DFT-PBE predicts that HgCdSeTe [#25] has a lattice constant a of 4.557 Å, a lattice constant b of 4.562 Å, a lattice constant c of 6.423 Å, a density of 6.462 g/cm³, a mean distance to the nearest neighbour of 2.756 Å and a mean distance from Te to its 4 nearest neighbours of 2.848 Å.
DFT (r2SCAN) gives InAl₅N₆ [#146] a lattice constant a of 5.503 Å and a lattice constant c of 15.31 Å.
DFT-PBE predicts that InGaS3 [R3c] has a lattice constant a of 6.444 Å, a lattice constant c of 17.32 Å, a density of 4.492 g/cm³, a mean distance to the nearest neighbour of 2.437 Å and a mean distance from Ga to its 6 nearest neighbours of 2.533 Å.
PBE+D3(BJ) gives NbS₂ [#194] a lattice constant a of 3.297 Å and a lattice constant c of 11.50 Å. In experiments on it, a = 3.31, c = 11.89 Å (2H, diffraction).
DFT-PBE predicts that Nb₂InC MAX phase has a lattice constant a of 3.187 Å and a lattice constant c of 14.46 Å. As measured, it has a = 3.17, c = 14.37 Å.
DFT-PBEsol predicts that In_{Pb} in rock salt PbTe [#225] (1 in 16) has a lattice constant a of 6.431 Å, a mean distance from the doped site to its 6 nearest neighbours of 3.162 Å and a change in volume per atom of -0.672 %.
DFT (r2SCAN) predicts that V substituting for Ti in TiTaC2 [Pmmn] (1 in 8) has a lattice constant a of 3.108 Å, a lattice constant b of 4.393 Å, a lattice constant c of 6.205 Å, a mean distance from the doped site to its 6 nearest neighbours of 2.183 Å and a change in volume per atom of -0.586 %.
DFT-PBE gives Ru₂IrAg [#47] a lattice constant a of 2.715 Å, a lattice constant b of 3.899 Å and a lattice constant c of 5.642 Å.
DFT (LDA) gives a film with its surfaces parallel to the (100) planes of Pt₂GeSi (about 7 Å thick (on the ordered crystal's own axes)) a lattice constant a of 5.669 Å, a lattice constant b of 5.965 Å, a mean distance to the nearest neighbour of 2.390 Å and a height between the outermost atoms of 5.758 Å.
DFT-PBE predicts that Li3TlTe3 [Pm-3m] has a lattice constant a of 6.024 Å.
DFT-PBE gives Al_{As} in lautite (CuAsS) [#62] (1 in 8) a lattice constant a of 11.38 Å, a lattice constant b of 3.879 Å, a lattice constant c of 5.405 Å, a mean distance from the doped site to its 4 nearest neighbours of 2.448 Å and a change in volume per atom of -0.451 %.
DFT-PBEsol gives SnSi₂CGe₂ [#156] a lattice constant a of 3.798 Å and a lattice constant c of 9.349 Å.